## InW3 (Fm-3m)
GGA-PBEsol results
volume: 17 Å³ per atom

## cubic ReO3 (Pm-3m), at 15 GPa
SevenNet-0 (machine-learned potential) results
volume: 13 Å³ per atom
experiment: ReO3 (Pm-3m) at ambient pressure: volume 13.02 Å³/atom (diffraction)

## CaCu<sub>2</sub>Si<sub>2</sub> (I4/mmm)
r²SCAN results
volume: 16 Å³ per atom
experiment: volume 16.32 Å³/atom (diffraction)

## Pt<sub>2</sub>Si (P-62m)
CHGNet 0.3.0 (machine-learned potential) results
remark: doubtful: it relaxed to a cell whose proportions differ from the given one's by over 8%
volume: 15 Å³ per atom
experiment: Pt2Si (I4/mmm): volume 15.49 Å³/atom (diffraction)

## L12 Ag<sub>3</sub>In
GGA-PBE results
volume: 19 Å³ per atom
experiment: volume 17.79 Å³/atom (diffraction)

## ZnTe, under biaxial strain of +1.5% in the (001) plane
Stillinger-Weber (force field) results
volume: 29 Å³ per atom
experiment: unstrained ZnTe (F-43m): volume 28.22 Å³/atom (diffraction)

## orthorhombic FeS<sub>2</sub>
PET-OMAD-S (machine-learned potential) results
volume: 13 Å³ per atom
experiment: volume 13.61 Å³/atom (diffraction)

## cristobalite-type BAsO<sub>4</sub>
rev-vdW-DF2 results
volume: 11 Å³ per atom
experiment: volume 11.26 Å³/atom (diffraction)

## rock-salt MgS (Fm-3m)
DFT-LDA results
volume: 17 Å³ per atom
experiment: volume 17.61 Å³/atom (diffraction)

## tetragonal GeS<sub>2</sub> (I-42d)
MS2 results
volume: 24 Å³ per atom
experiment: volume 22.88 Å³/atom (diffraction)

## CsCl-type LaAg (Pm-3m)
CHGNet 0.3.0 (machine-learned potential) results
volume: 28 Å³ per atom
experiment: volume 26.58 Å³/atom (diffraction)

## LiNO3 (R-3c, rhombohedral), +0.8% (0001) biaxial strain
PBE+D4 results
volume: 10 Å³ per atom